Calculated properties

| formula | space group | system | theory | result | lab value |
|---|---|---|---|---|---|
| KAsS2 | P212121, No. 19 | - | r²SCAN | cell volume per atom 28.4 Å³ per atom | - |
| NH4SnN2I3 | R3m, No. 160 | start: HSE06 | G₀W₀@HSE06 | minimum direct energy gap E_g from HSE06-based G₀W₀ 3.62 eV; smallest vertical gap relative to the band gap E_g, both from HSE06-based G₀W₀ 0.00 eV | - |
| ZnCs2Si2As4 | P42/mcm, No. 132 | - | r2SCAN+rVV10 | ρ_calc 4.81 g/cm3; energy above the convex hull of competing phases 133 meV per atom; cohesive energy per atom 3.12 eV per atom; electronic density of states at the Fermi level N(E_F) 0.02 per eV per atom | - |
| monoclinic Cu2GeS3 | Cc | - | PBE | formation energy per atom -0.33 eV per atom | formation enthalpy = -214 kJ/mol (by electromotive force measurements) |
| GdBO3 | P-1 | - | r²SCAN | formation energy per atom -3.28 eV per atom | - |
| AuRb | Fm-3m, No. 225 | - | r²SCAN | cell volume per atom 42.1 Å³ per atom | AuRb (Pm-3m): volume = 34.64 Å³/atom (diffraction) |
| WMg3O6 | R3, No. 146 | - | r²SCAN | magnetic moment per atom 0.00 μB per atom | - |
| BiInPd2 | P4/mmm, No. 123 | - | r²SCAN | ρ_calc 11.41 g/cm3; cohesive energy per atom 3.58 eV per atom; electronic density of states at the Fermi level N(E_F) 0.39 per eV per atom | - |
| Au3Cs3P2 | R-3m, No. 166 | - | HSE06 | calculated band gap 1.80 eV | - |
| V3ScKO5 | P2/m, No. 10 | - | r2SCAN+U | formation energy per atom -2.50 eV per atom | - |
| LuOCl | C2/m, No. 12 | start: r²SCAN | G₀W₀@r2SCAN | minimum direct gap from r²SCAN-based G₀W₀ 7.34 eV; r2SCAN-based G0W0 direct–fundamental gap difference 0.06 eV | - |
| Lu2O7Se2 | P42/ncm, No. 138 | - | HSE06 | calculated lowest direct bandgap 4.62 eV; ρ_calc 7.35 g/cm3; energy above the convex hull of competing phases 13 meV per atom | - |
| SnGa2Ni2 | P3m1, No. 156 | - | PBE | formation energy per atom -0.29 eV per atom | - |
| PuNpO4 | P4/mmm, No. 123 | - | r²SCAN | cell volume per atom 13.2 Å³ per atom | - |
| LaIrIn | Pnma | - | r²SCAN | cell volume per atom 23.2 Å³ per atom | - |
| Cr2MnO6 | P42/mnm, No. 136 | - | r2SCAN+U | magnetic moment per atom 0.78 μB per atom | - |
| NbFe4Al8 | I4/mmm | transition: Curie | PBE linear response, mean field | T_C^MFA (linear response) 674 K | - |
| gamma-AlNaO2 | - | - | DD-r2SCANH | calculated band gap 7.91 eV | - |
| V7Mn | Im-3m | - | PBEsol | magnetic moment per atom 0.00 μB per atom | - |
| alpha-GeTe | - | - | r²SCAN | cell volume per atom 28.0 Å³ per atom | GeTe (Fm-3m): volume = 27.16 Å³/atom (diffraction) |
| ErIr2In | P63/mmc | - | r²SCAN | cell volume per atom 19.4 Å³ per atom | - |
| InKI2 | R-3m, No. 166 | - | HSE06 | calculated band gap 3.20 eV | - |
| Cs2BiClF4 | P4/mmm | - | r²SCAN | magnetic moment per atom 0.00 μB per atom | - |
| K3MnCO3As | P21, No. 4 | - | r²SCAN | formation energy per atom -1.46 eV per atom | - |